* pyrochlore Bi₂Os₂O₇: r2SCAN volume 12.7 Å³ per atom
* 24R-SiC, at 3 GPa: non-SCC DFTB (tight binding) volume 10.4 Å³ per atom [experiment: SiC (24-layer polytype, R3m) at ambient pressure: volume 10.37 Å³/atom (diffraction)]
* trigonal ordered Zr₀.₅Ti₀.₅N (space group P3m1): LDA volume 10.3 Å³ per atom
* cubic BaTiO₃ (space group Pm3̄m): BLYP volume 13.5 Å³ per atom [experiment: volume 12.87 Å³/atom (diffraction)]
* hexagonal Y2O2S (space group P-3m1): PBEsol volume 16.0 Å³ per atom
* chalcopyrite AgGaSe₂, -1.6% uniaxial strain along [100]: PBEsol volume 24.4 Å³ per atom [experiment: unstrained AgGaSe2 (I-42d): volume 24.42 Å³/atom (diffraction)]
* cubic CaB₆ (space group Pm3̄m): r2SCAN volume 10.1 Å³ per atom [experiment: volume 10.21 Å³/atom (diffraction)]
* AlBN2 (space group P3m1): LDA volume 8.0 Å³ per atom
* rhombohedral Cr₂O₃ (space group R3̄c), at 7.5 GPa: PET-OMat-S (machine-learned potential) volume 9.9 Å³ per atom [experiment: Cr2O3 (R-3c) at ambient pressure: volume 9.64 Å³/atom (diffraction)]
* rock salt LiH, -2% biaxial strain in the (111) plane: PBEsol volume 7.5 Å³ per atom [experiment: unstrained LiH (Fm-3m): volume 8.16 Å³/atom (diffraction)]
* PbZrO2Se (space group P4/mmm): PBEsol volume 18.6 Å³ per atom
* RuIr2NbO8 (space group Cmm2), -0.5% biaxial strain in the (001) plane: PBEsol volume 10.8 Å³ per atom
* rhombohedral Bi₂Te₂Se (space group R3̄m), -3% biaxial strain in the (0001) plane: GFN1-xTB (tight binding) volume 28.0 Å³ per atom
* AgNiAl (space group R3m): PBEsol volume 13.9 Å³ per atom
* monoclinic ordered Si₁.₅Ge₀.₅C (space group Cm): PBEsol volume 13.0 Å³ per atom
* monoclinic ordered Sn₀.₅Ge₀.₅C (space group Cm), -0.5% biaxial strain in the (001) plane: PBEsol volume 13.7 Å³ per atom
* 1T-PtSe₂: PBE+D3(BJ) volume 19.8 Å³ per atom [experiment: volume 20.18 Å³/atom (diffraction)]
* orthorhombic Cd₂ZnTe₃ (space group Imm2): MACE-MPA-0 (machine-learned potential) volume 34.3 Å³ per atom
* tetragonal ordered Ge₀.₂Si₀.₈C (space group I4̄): GFN1-xTB (tight binding) volume 11.5 Å³ per atom
* cubic CrZrF₆ (space group Fm3̄m): PET-OMat-S (machine-learned potential) volume 17.9 Å³ per atom
* orthorhombic IrAuRuAl (space group Pmmm), at 9 GPa: MACE-MPA-0 (machine-learned potential) volume 14.4 Å³ per atom
* monoclinic ordered Zn₀.₅Hg₀.₅Se₀.₂₅Te₀.₇₅ (space group Pm): LDA volume 29.1 Å³ per atom
* hexagonal ordered W₀.₂₅Mo₀.₇₅S₂ (space group P6₃/mmc): GFN1-xTB (tight binding) (remark: doubtful: it relaxed to a cell whose proportions differ from the given one's by over 8%) volume 17.6 Å³ per atom
* B3 AlP, -2.4% biaxial strain in the (110) plane: GFN1-xTB (tight binding) volume 20.8 Å³ per atom